Simulation summary

crystal & space group & system & functional & remark & result & observed \\
\hline
Ca2NiMoO6 & Fm-3m & - & PBE+U & - & max. atomic spin moment ms 1.780 Bohr magnetons & - \\
Ba3SnTi2O9 & Cmmm & - & MACE-MPA-0 (machine-learned potential) & - & lowest zone-centre optic mode frequency (negative when imaginary) -267.4 cm-1 & - \\
ZrNbS3Te & P3m1 & - & PBE+D3(BJ) & - & average volume per atom 21 Å³ per atom & - \\
Cd2AsI & P-6m2 & at 1 GPa & PBE & - & DOS near EF (about ±0.2 eV) 0.228 states/eV per atom; average vF 4.872 10⁵ m/s & - \\
CaCu5-type LaNi5 & - & +1.6% (0001) biaxial strain, out-of-plane dimension fixed & WC & - & DOS near EF (about ±0.2 eV) 1.081 states/eV per atom; spin polarization ratio near the Fermi energy -21.59 %; max. atomic spin moment ms 0.299 Bohr magnetons & - \\
Cd & R-3m & - & vdW-DF-cx & doubtful: it relaxed to a cell whose proportions differ from the given one's by over 8% & average volume per atom 21 Å³ per atom & Cd (P63/mmc): volume = 21.59 Å³/atom (diffraction) \\
PtB & P6_3/mmc & - & WC & - & DOS near EF (about ±0.2 eV) 0.471 states/eV per atom; average vF 5.551 10⁵ m/s & - \\
Ti4CN & I-4m2 & -1% isotropic strain within the (001) plane & GFN1-xTB (tight binding) & - & strain energy 2.220 meV atom⁻¹; average in-plane normal stress (+ tensile, − compressive) -3.102 GPa & - \\
AgHF2 & R-3m & - & PBEsol & - & elastic tensor component C33 69.86 GPa; elastic tensor component C44 3.77 GPa & - \\
ScTiSO6 & P312 & - & PBE & - & average volume per atom 10 Å³ per atom & - \\
zinc-blende CdSe & F-43m & +2% (001) biaxial strain, out-of-plane dimension fixed & MACE-MPA-0 (machine-learned potential) & - & strain energy 6.003 meV atom⁻¹; average in-plane normal stress (+ tensile, − compressive) 1.535 GPa & - \\
CuPd2AuSn2 & P-3m1 & pressurized to 7.5 GPa & r2SCAN & - & cell length a 4.551 Å; lattice parameter c 5.446 Å; mass density 12.08 g/cm³; mean nearest-neighbour (NN) spacing 2.667 Å; minimum first-shell distance around Sn 2.640 Å; first-shell Sn bond distance (max.) 3.030 Å & - \\
HfNb3N4 & Pmm2 & - & PBEsol & - & first-shell N bond distance (max.) 2.226 Å & - \\
Al3Mn & Pm-3m & - & PBEsol & - & DOS near EF (about ±0.2 eV) 0.522 states/eV per atom; average vF 4.344 10⁵ m/s; spin polarization ratio near the Fermi energy -39.09 %; isotropic shear modulus μ (Hill approximation) 69.42 GPa; Hill-averaged Young's modulus 173.9 GPa; elastic tensor component C11 190.2 GPa & - \\
VMoSi4 & F222 & in the TiMoSi4 lattice & PBEsol & - & mean nearest-neighbour (NN) spacing 2.508 Å; avg. NN distance at the V site (14 neighbors) 2.790 Å & - \\
Au5AgSn6 & P-3m1 & - & vdW-DF & - & average volume per atom 26 Å³ per atom & - \\